## ceria (CeO2) [Fm-3m]
HSEsol results
volume per atom: 12.8 Å³ per atom
experiment: volume 13.18 Å³/atom (298 K, diffraction)

## PbZnSSe [P63mc]
MACE-MPA-0 (machine-learned potential) results
volume per atom: 29.4 Å³ per atom

## PbGeSeO6 [P312]
DFT (PBEsol) results
volume per atom: 12.8 Å³ per atom

## MnRhCoAl [F-43m]
TM results
N(E) within ~0.4 eV of E_F: 0.564 states/eV per atom
spin polarization near E_F: 71.14 %
maximum site-projected spin moment: 3.009 μ_B

## GaB3N2P2, 2D form, -1% in-plane uniaxial strain perpendicular to the shortest lattice vector
LAK results
calculated VBM–CBM gap: 2.05 eV

## CdAlPTe [R3m]
r2SCAN meta-GGA results
electron band mass: 0.15 mₑ

## Ni7Ag2 [P-62m]
DFT (PBEsol) results
min. optical phonon freq. at Γ (imag. as negative): 20.71 cm^-1

## BaMg2AsBi [Cm], Cm site ordering, fraction of unlike pairs = 61%
HSE06 hybrid DFT results
ΔH_f: -0.92 eV/atom

## CrNi2Al3 [P4/mmm]
r2SCAN meta-GGA results
remark: not the ground state
cell parameter a: 2.888 Å
length of lattice vector c: 8.983 Å
density ρ: 5.548 g/cm³
average distance from each atom to its closest neighbor: 2.511 Å
d_min(Cr–first shell): 2.624 Å
maximum distance from Cr to its first-shell neighbors: 3.072 Å

## RaCd2P2 [P-3m1]
PET-MAD-S 1.6 (machine-learned potential) results
C44: 17.31 GPa
Poisson's ratio (Voigt–Reuss–Hill average): 0.289
aggregate compressional wave velocity V_P: 3.618 km/s
polycrystalline shear wave velocity: 1.972 km/s
Debye temperature from elastic wave velocities: 217.8 K

## PbSi7C3Ge5 [R3m], at 4 GPa
PET-MAD-S 1.6 (machine-learned potential) results
volume per atom: 17.4 Å³ per atom

## Hg3Zn4Te7 [R3m], (0001) biaxial strain, ε_∥ = -4.5%, ε_⊥ = 0
DFT (PBEsol) results
energy difference ΔE with respect to the unstrained lattice: 46.07 meV atom⁻¹
average of the two in-plane principal stresses (tension taken as positive): -5.788 GPa

## C4H4GaI3N2 [P-1], at 2 GPa
r2SCAN+D3(BJ) results
remark: without LO-TO splitting
ω_max(Γ): 3206 cm^-1

## KIrSe2 [R-3m]
SCAN results
ΔH_f: -0.76 eV/atom

## Sc4AsS4 [C2/m], under uniaxial strain of +4.5% in the [100] direction
HSE06 hybrid DFT results
calculated VBM–CBM gap: 0.00 eV

## Mg2Zn3Se5 [Imm2]
DFT (PBEsol) results
electron band mass: 0.13 mₑ

## ZnO [R3m], (10-10) biaxial strain, ε_∥ = -3%, ε_⊥ = 0
PBEsol+D3 results
electron band mass: 0.16 mₑ
experiment: unstrained ZnO (wurtzite, P63mc): electron mass 0.27 m_e

## NbWMoSe6 [P3m1]
r2SCAN+SOC results
N(E) within ~0.2 eV of E_F: 0.310 states/eV per atom

## HfV6Mn2 [C2/m]
PET-OMat-S (machine-learned potential) results
ΔH_f: -0.09 eV/atom

## MnRu4Si3 [I4/mmm], on the lattice of MnRu4Ge3
HSE06 hybrid DFT results
calculated VBM–CBM gap: 0.00 eV

## ZnTi2O4 [Cmcm]
PET-OMat-S (machine-learned potential) results
volume per atom: 10.2 Å³ per atom

## Co2AgCu2In [P-6m2]
optB88-vdW results
N(E) within ~0.2 eV of E_F: 1.198 states/eV per atom
spin polarization near E_F: -66.78 %
maximum site-projected spin moment: 1.392 μ_B

## CrS2 [P-3m1]
rev-vdW-DF2 results
ΔH_f: -0.69 eV/atom

## Co3CuInSn [P3m1]
DFT (PBEsol) results
N(E) within ~0.2 eV of E_F: 0.644 states/eV per atom

## Nb3CrAl2C2 [P3m1]
PET-OMat-S (machine-learned potential) results
B_0: 160 GPa

## BaRh3Pb2 [P6/mmm]
DFT (PBEsol) results
N(E) within ~0.2 eV of E_F: 0.466 states/eV per atom
Voigt–Reuss–Hill shear modulus: 54.88 GPa
Hill Young's modulus E_H: 140.6 GPa
C11: 155.5 GPa
C12: 50.77 GPa
C13: 89.24 GPa

## Hf3Ti2Se7Te3 [P3m1]
rSCAN results
N(E) within ~0.4 eV of E_F: 0.307 states/eV per atom

## MgHf2Ni4Al [P-3m1], biaxially strained by +1% in the (10-10) plane
HSE06 hybrid DFT results
N(E) within ~0.2 eV of E_F: 0.425 states/eV per atom

## BaRu2SbP [I4mm]
DFT (PBEsol) results
min. optical phonon freq. at Γ (imag. as negative): 85.49 cm^-1

## NbCu3Al [Cmcm]
MACE-MPA-0 (machine-learned potential) results
Voigt–Reuss–Hill shear modulus: 40.60 GPa
Hill Young's modulus E_H: 111.0 GPa
Poisson's ratio (Voigt–Reuss–Hill average): 0.367
aggregate compressional wave velocity V_P: 5.095 km/s
polycrystalline shear wave velocity: 2.338 km/s
Debye temperature from elastic wave velocities: 326.3 K

## Ti2ZnGa [P4/mmm]
DFT-LDA results
N(E) within ~0.2 eV of E_F: 0.936 states/eV per atom
mean carrier speed at the Fermi energy: 2.511 10⁵ m/s

## Cd5ZnSSe5 [P3m1]
Stillinger-Weber (force field) results
C44: 30.25 GPa
Poisson's ratio (Voigt–Reuss–Hill average): 0.264
aggregate compressional wave velocity V_P: 4.294 km/s
polycrystalline shear wave velocity: 2.432 km/s
Debye temperature from elastic wave velocities: 271.1 K